crystal  symmetry  case  method  remark  result  expt.
Mo2ReTaP4  Pmm2  (001)-plane biaxial strain: -1%  PET-MAD-S 1.6 (machine-learned potential)  -  E(ε) − E(0) 3.800 meV/atom; average in-plane stress (σxx + σyy)/2 (tensile > 0) -4.245 GPa  -
WAl  R-3m  on the lattice of TiAl  r²SCAN  -  mean density of states in a window of roughly ±0.2 eV centred on EF 0.535 states/eV per atom  -
Mn2Rh2SbBi3  Pm  -  vdW-DF2  -  mean density of states in a window of roughly ±0.4 eV centred on EF 0.534 states/eV per atom; largest atomic spin magnetic moment 3.714 μ_B  -
GeSb2S4  -  sheet  LDA  doubtful  ionization energy 6.21 eV  -
Ni2IrNb3  Pmma  -  GGA-PBE  -  largest atomic spin magnetic moment 0.000 μ_B  -
MnZnTe2  Pmmm  (010)-plane biaxial strain: +1.5%  LDA  -  volume 22.0 A^3/atom  -
ReSSe  P63mc  -  optB88-vdW  -  volume 19.2 A^3/atom  -
tetragonal perovskite TiBaO3  -  uniaxially strained by +0.5% along [100]  HSE  -  calculated min. direct gap 3.635 eV  unstrained TiBaO3 (P4mm): smallest direct gap 3.05 eV (298 K, optical absorption)
TaInO4  I41/amd  -  GGA-PBE  -  calculated Eg 2.80 eV  -
Al7Mo6  R-3m  uniaxially strained by +1.6% along [11-20]  EAM (force field)  -  volume 16.3 A^3/atom  -
Zn5CdS5Se  P3m1  -  PBEsol+U  -  me* 0.15 m_e  -
TiSnS4  -  sheet, +1.2% biaxial strain in its plane  GGA-PBE  -  CBM depth below vacuum 6.35 eV  -
ordered Cd0.25Zn0.75Se0.5Te0.5  Pm  -  Stillinger-Weber (force field)  -  compression modulus 64 GPa  -
CuSbF4  Cmmm  at 6 GPa  GGA-PBEsol  -  volume 13.6 A^3/atom  -
body-centered cubic La  -  -  LDA  -  volume 35.1 A^3/atom  La (Fm-3m): volume 37.13 Å³/atom (diffraction)
FeCo2Pt  Pmm2  -  GGA-PBEsol  -  D_calc 12.83 g/cc; avg. NN distance rNN 2.506 angstrom; unit-cell parameter a 2.627 angstrom; b-axis lattice constant 4.139 angstrom; unit-cell edge length c 4.390 angstrom; ⟨d⟩ from the Pt site to its 12 NNs 2.576 angstrom  -